DFT-PBE run on Si2CGe (P3m1), (11-20) face, 5.2 Å slab finished: vacuum work function = 4.9 eV
DFT (LDA) run on ordered GeS0.2Te0.8 (Cm), (010) face, 8.3 Å slab finished: E_vac − E_CBM = 4.3 eV
PBE+D3(BJ) run on CuGaBr4 (P2/m), ultrathin sheet, 1 layer thick finished: cleaving energy = 0.2 J/m²
BLYP run on ordered Sn0.125Si0.375Ge0.5 (P-43m), neutral interstitial silicon, cell size N_atoms = 32 finished: calculated electronic gap between occupied and empty levels = 0.000 eV
DFT-PBE run on BaYCu2O5 (P4/mmm), cobalt-for-copper substitution, 1/8 substitution finished: lattice constant a = 3.889 Å, c = 7.584 Å, average bond length at the dopant site (5 nearest neighbors) = 1.866 Å, per-atom volume change ΔV/V0 = 0.140 %
SevenNet-0 (machine-learned potential) run on CsKSe (F-43m) finished: G_Hill = 4.05 GPa, Young's modulus (Voigt–Reuss–Hill average) = 11.06 GPa, elastic stiffness coefficient c11 = 23.33 GPa, elastic stiffness coefficient c12 = 8.85 GPa, elastic stiffness coefficient c44 = 2.69 GPa, νH = 0.365
PET-MAD-S 1.6 (machine-learned potential) run on ordered Ba0.5Ca0.5Ga2P2 (P-3m1), neutral interstitial calcium, relative to the pure elements, supercell of 30 atoms finished: energy of formation = -0.2 eV
DFT-r2SCAN run on Sc2BiO4Br, (101) film, about 7 Å thick (on the ordered crystal's own axes) finished: calculated Eg (direct) = 3.385 eV
PET-OMat-S (machine-learned potential) run on Hf2TiSiO8 (I-4m2) finished: alloy formation enthalpy from the I41/amd parent compounds HfSiO4 and HfTiO4 = 8.755 meV atom⁻¹
revPBE+D3(BJ) run on ordered AgIn0.5Ga0.5Se2 (I-4) finished: cell volume per atom = 27 Å^3/atom
DFT-PBEsol run on orthorhombic PdSn, (010) face, 5.9 Å slab finished: density of states within about 0.4 eV of the Fermi energy = 0.489 states/eV per atom
DFT-PBEsol run on ordered Ta0.5Nb0.5Ru (P4/mmm), tungsten-for-tantalum substitution, -0.8% equibiaxial strain parallel to (001), W doping level 25% finished: lattice constant a = 3.007 Å, c = 6.867 Å, average bond length at the dopant site (8 nearest neighbors) = 2.642 Å, per-atom volume change ΔV/V0 = 0.423 %
DFT-PBEsol run on Ga6AsN5 (P31m), lead-for-gallium substitution (site 2 of 3), 1/18 substitution (remark: doubtful) finished: total magnetization of the cell = 0.926 μB
DFT-r2SCAN run on wurtzite gallium antimonide, (10-10) face, 15.2 Å slab finished: calculated Eg (direct) = 0.825 eV [measured: GaSb (P63mc): band gap 0.84 eV (nanostructure, monochromated valence EELS onset)]
DFT-PBE run on NbMoSi4 (Cmmm), (100) face, 4.6 Å slab finished: surface formation energy = 1.9 J/m²
PBEsol+D3 run on ordered In0.75Al0.25P (P3m1), (11-20) face, 8.1 Å slab (remark: doubtful: it includes the strain energy of another functional's geometry) finished: surface formation energy = 0.8 J/m²
PBE+D3(BJ) run on beta-gallium(II) selenide (P63/mmc) finished: cell volume per atom = 25 Å^3/atom [measured: volume 24.24 Å³/atom (diffraction)]
DFT-PBEsol run on Ag2AuSn (P3m1), cadmium-for-silver substitution (next to 9 Ag and 3 Sn), with 12.5% cadmium (remark: doubtful) finished: density of states within about 0.4 eV of the Fermi energy = 0.352 states/eV per atom
DFT-PBE run on CdSb-type zinc monoarsenide, (001) face, 11.5 Å slab finished: surface formation energy = 0.4 J/m²
DFT-PBEsol run on yttrium(III) oxide (R-3c), (0001) face, 10.0 Å slab finished: E_vac − E_CBM = 1.2 eV [measured: Y2O3 (Ia-3): electron affinity 1.84 eV]
DFT-PBE run on ordered In0.4Al0.6As0.8Sb0.2 (R3m) (remark: without LO-TO splitting) finished: highest Γ-point phonon frequency = 359 cm-1
DFT-PBEsol run on PdNiGe2 (Pmn21), (100) surface, 5.2 Å film finished: vacuum work function = 4.5 eV
DFT-PBEsol run on SnPbSi4C3Ge3 (Cm) finished: cell volume per atom = 17 Å^3/atom
MACE-MPA-0 (machine-learned potential) run on L10 CoNi, (110) face, 8.6 Å slab finished: surface formation energy = 2.4 J/m²
DFT-PBEsol run on NaN3 (C2/m) finished: total (electronic + ionic) dielectric constant = 5 [measured: NaN3 (R-3m): static permittivity 6.4]
DFT-PBE run on ordered Sc0.6Al0.4N (C2/m) finished: heat of formation = -1.5 eV per atom
DFT-PBE run on MnP-type PdSi (Pnma), (010) surface, 13.8 Å film (remark: doubtful: it includes the strain energy of another functional's geometry) finished: surface formation energy = 1.4 J/m²
SCAN run on ordered W0.5Mo0.5Al5 (P312), neutral aluminum vacancy (site 3 of 5), relative to the pure elements, supercell of 36 atoms (remark: doubtful: it includes the strain energy of another functional's geometry) finished: energy of formation = 2.1 eV
optB88-vdW run on B2 FeRh (Pm-3m), (110) surface, 10.6 Å film finished: net spin moment = 2.1 μB per atom
DFT (LDA) run on SnPt2Se6 (P-3m1) (remark: doubtful: it relaxed to a cell whose proportions differ from the given one's by over 8%) finished: density of states within about 0.4 eV of the Fermi energy = 0.243 states/eV per atom
DFT-PBE run on aluminum nitride, neutral aluminum vacancy in a sheet, cell size N_atoms = 32 finished: vacuum work function = 5.0 eV
DFT-PBE run on Zr3N2 (R-3c), (0001) surface, 7.9 Å film finished: mean NN distance = 2.156 Å, geometric slab thickness excluding atomic radii = 6.916 Å, separation of the closest pair of atoms = 2.057 Å